Compound & Symmetry & System & Functional & Volume [A^3/atom] & measured \\
\hline
WN$_2$ & P-6m2 & - & optB86b-vdW & 10 & WN2 (R-3m): volume = 13.18 Å³/atom (diffraction) \\
ordered Mg$_{0.5}$Cd$_{0.5}$GeP$_2$ & R3m & 1 + 1 superlattice & PBEsol & 23 & - \\
CrMoCN & P-3m1 & - & PBEsol & 9 & - \\
VZnAlGa & Pmm2 & 2 + 2 superlattice & PET-OMAD-S (machine-learned potential) & 14 & - \\
PdPtSi & P4/mmm & 2 + 2 superlattice & PBEsol & 15 & - \\
ordered Hf$_{0.5}$Ti$_{0.5}$In$_{0.5}$Al$_{0.5}$ & P4mm & - & r²SCAN & 19 & - \\
NbSeS & R3m & 1 + 1 superlattice & HSE06+D3(BJ) & 19 & - \\
Sc$_4$RuCo & I422 & - & PET-OMat-S (machine-learned potential) & 19 & - \\
WCr$_5$ & Cmmm & - & PBEsol & 12 & - \\
ZrV$_2$Mn & P4/mmm & - & r²SCAN & 15 & - \\
half-Heusler YbPtSb & - & - & SevenNet-l3i5 (machine-learned potential) & 24 & - \\
PdAu & Fd-3m & 2 + 2 superlattice & EAM (force field) & 16 & - \\
Ru$_2$Pt$_3$ & R-3m & - & r²SCAN & 15 & - \\
Ta8CuAuGa2 & P4212 & 2 + 2 superlattice & MACE-MPA-0 (machine-learned potential) & 17 & - \\
LiSmTe$_2$ & R-3m & - & PBEsol & 29 & - \\
PbSnSSe & Cm & - & rev-vdW-DF2 & 27 & - \\
ordered SrMg$_{0.5}$Zn$_{0.5}$PF & P2$_1$/m & 2 + 2 superlattice & HSE06 & 19 & - \\
ordered In$_2$Te$_{0.25}$Se$_{0.25}$S$_{0.5}$ & Pmm2 & 2 + 2 superlattice & r²SCAN & 27 & - \\
Mg$_4$La$_6$GaSn & Cmmm & 2 + 2 superlattice & r²SCAN & 30 & - \\
Rb$_2$ZrI$_6$ & Fm-3m & - & LDA & 37 & - \\
PbZrO$_3$ & Amm2 & - & MACE-MPA-0+D3(BJ) (machine-learned potential) & 15 & volume = 14.36 Å³/atom (diffraction) \\
CsBaSb & P6$_3$/mmc & - & PET-OMAD-S+D3(BJ) (machine-learned potential) & 38 & - \\
BaGaBi & P3m1 & - & PBEsol & 33 & - \\
TiCo3 & I4/mmm & - & EAM (force field) & 13 & TiCo3 (Pm-3m): volume = 11.38 Å³/atom (diffraction) \\
TiW$_2$Mn & P4/nmm & - & PBEsol & 14 & - \\
ordered ReSTe$_{0.5}$Se$_{0.5}$ & Imm2 & 1 + 1 superlattice & r²SCAN & 20 & - \\
Th$_2$SnPbS$_6$ & P-1 & 2 + 2 superlattice & r²SCAN & 26 & - \\
HfLi$_2$Au$_2$Hg & Cm & - & HISS & 18 & - \\
Cs$_2$Al$_2$BiAsH$_2$ & P3m1 & 1 + 1 superlattice & LDA & 26 & - \\
ordered Zn$_{0.5}$Cd$_{0.5}$Se$_{0.25}$Te$_{0.75}$ & R3m & 4 + 4 superlattice & PBEsol & 30 & - \\
Ba4Hg3Ga & Pmm2 & - & HSE06 & 38 & - \\
AlAs & P4$_2$/mnm & - & PBEsol+D3(BJ) & 23 & AlAs (F-43m): volume = 22.67 Å³/atom (diffraction) \\